DFT results

AgBSi [P63/mmc]
functional: BLYP
remark: doubtful: it relaxed to a cell whose proportions differ from the given one's by over 8%
electronic DOS in a window of about ±0.2 eV centered on the Fermi energy: 0.213 states/eV per atom

PbGe [F-43m], on the lattice of PbSn
functional: MS2
electronic DOS in a window of about ±0.2 eV centered on the Fermi energy: 0.260 states/eV per atom
avg. Fermi velocity vF: 7.519 10⁵ m/s
Hill-averaged shear modulus GH: 15.34 GPa
Young's modulus (Voigt–Reuss–Hill average): 35.31 GPa
stiffness matrix element C11: 33.05 GPa
stiffness matrix element C12: 8.76 GPa

Co5Ge2Si3 [P4/mmm], at 8 GPa
functional: PBEsol
electronic DOS in a window of about ±0.2 eV centered on the Fermi energy: 0.634 states/eV per atom
spin polarization around the Fermi energy: -26.45 %
largest local magnetic moment (spin contribution): 0.507 μB

FeAl3Co4 [P4/mmm], +3% biaxial strain in the (100) plane
functional: LDA
remark: doubtful
electronic DOS in a window of about ±0.2 eV centered on the Fermi energy: 0.385 states/eV per atom
spin polarization around the Fermi energy: 29.24 %

WP [P-6m2], on the lattice of NbP
functional: LDA
electronic DOS in a window of about ±0.2 eV centered on the Fermi energy: 0.419 states/eV per atom
avg. Fermi velocity vF: 6.355 10⁵ m/s

SnMn2CoO6 [R3]
functional: AM05
electronic DOS in a window of about ±0.2 eV centered on the Fermi energy: 0.422 states/eV per atom
spin polarization around the Fermi energy: 99.47 %
largest local magnetic moment (spin contribution): 4.017 μB

PbSi2C2Sn [Imm2]
functional: r2SCAN+rVV10
electronic DOS in a window of about ±0.2 eV centered on the Fermi energy: 0.265 states/eV per atom

PtNi [R-3m], -1.2% uniaxial strain along [0001]
functional: LDA
electronic DOS in a window of about ±0.2 eV centered on the Fermi energy: 1.633 states/eV per atom
avg. Fermi velocity vF: 3.169 10⁵ m/s
spin polarization around the Fermi energy: -51.44 %
largest local magnetic moment (spin contribution): 0.686 μB
lab value: unstrained Ni0.5Pt0.5 (alloy, Fm-3m): ordered moment 0.28 μB (for Ni, magnetic diffuse neutron scattering)

Al2RuB6 [R-3m]
functional: r2SCAN
electronic DOS in a window of about ±0.2 eV centered on the Fermi energy: 0.436 states/eV per atom

B2 ZnNi, -3.6% uniaxial strain along [001]
functional: PBE
electronic DOS in a window of about ±0.2 eV centered on the Fermi energy: 0.511 states/eV per atom
avg. Fermi velocity vF: 5.334 10⁵ m/s

La2MoN2O2 [P-6m2]
functional: PBEsol
electronic DOS in a window of about ±0.2 eV centered on the Fermi energy: 0.290 states/eV per atom
largest local magnetic moment (spin contribution): 0.803 μB

Ru3Mo3Ge2Si [P-6]
functional: LDA
electronic DOS in a window of about ±0.2 eV centered on the Fermi energy: 1.032 states/eV per atom

VOS [Pmn2_1]
functional: PBEsol
electronic DOS in a window of about ±0.2 eV centered on the Fermi energy: 0.553 states/eV per atom
spin polarization around the Fermi energy: 20.04 %
largest local magnetic moment (spin contribution): 0.713 μB

CuCo [Cmmm]
functional: LDA
electronic DOS in a window of about ±0.2 eV centered on the Fermi energy: 1.119 states/eV per atom
avg. Fermi velocity vF: 2.978 10⁵ m/s
spin polarization around the Fermi energy: -67.56 %
largest local magnetic moment (spin contribution): 1.556 μB

alpha-Ti
functional: r2SCAN
electronic DOS in a window of about ±0.2 eV centered on the Fermi energy: 0.839 states/eV per atom

GaAuS2 [P3m1]
functional: PBE+D3(BJ)
remark: doubtful
electronic DOS in a window of about ±0.2 eV centered on the Fermi energy: 0.113 states/eV per atom

NbInS3, nanosheet, +1.5% biaxial strain in its plane
functional: LDA
remark: doubtful
electronic DOS in a window of about ±0.2 eV centered on the Fermi energy: 0.377 states/eV per atom

1T-VLiS2
functional: PBE
remark: not the ground state
electronic DOS in a window of about ±0.2 eV centered on the Fermi energy: 0.944 states/eV per atom
avg. Fermi velocity vF: 0.987 10⁵ m/s
spin polarization around the Fermi energy: 97.48 %
largest local magnetic moment (spin contribution): 1.755 μB

NiPd2Si6 [P-3m1]
functional: LDA
electronic DOS in a window of about ±0.2 eV centered on the Fermi energy: 0.325 states/eV per atom

fcc Ir [Fm-3m]
functional: vdW-DF-cx
electronic DOS in a window of about ±0.2 eV centered on the Fermi energy: 0.916 states/eV per atom
avg. Fermi velocity vF: 7.905 10⁵ m/s
Hill-averaged shear modulus GH: 238.1 GPa
Young's modulus (Voigt–Reuss–Hill average): 591.4 GPa
stiffness matrix element C11: 630.9 GPa
stiffness matrix element C12: 257.7 GPa
lab value: shear modulus 210 GPa (fcc), Young's modulus 528 GPa, C11 580 GPa (fcc, 298 K), C12 242 GPa (single crystal, 300 K)

WTaC2 [P4/mmm]
functional: RPBE
electronic DOS in a window of about ±0.2 eV centered on the Fermi energy: 0.395 states/eV per atom
avg. Fermi velocity vF: 8.450 10⁵ m/s

V2CP MAX phase [P63/mmc]
functional: LAK
electronic DOS in a window of about ±0.2 eV centered on the Fermi energy: 0.411 states/eV per atom

NiCoFe2 [P4/mmm]
functional: PBEsol
electronic DOS in a window of about ±0.2 eV centered on the Fermi energy: 1.173 states/eV per atom
avg. Fermi velocity vF: 2.799 10⁵ m/s
spin polarization around the Fermi energy: 6.23 %
largest local magnetic moment (spin contribution): 2.265 μB

ZrSi3C2Ge2 [P3m1], at 6 GPa
functional: GFN1-xTB (tight binding)
electronic DOS in a window of about ±0.2 eV centered on the Fermi energy: 0.564 states/eV per atom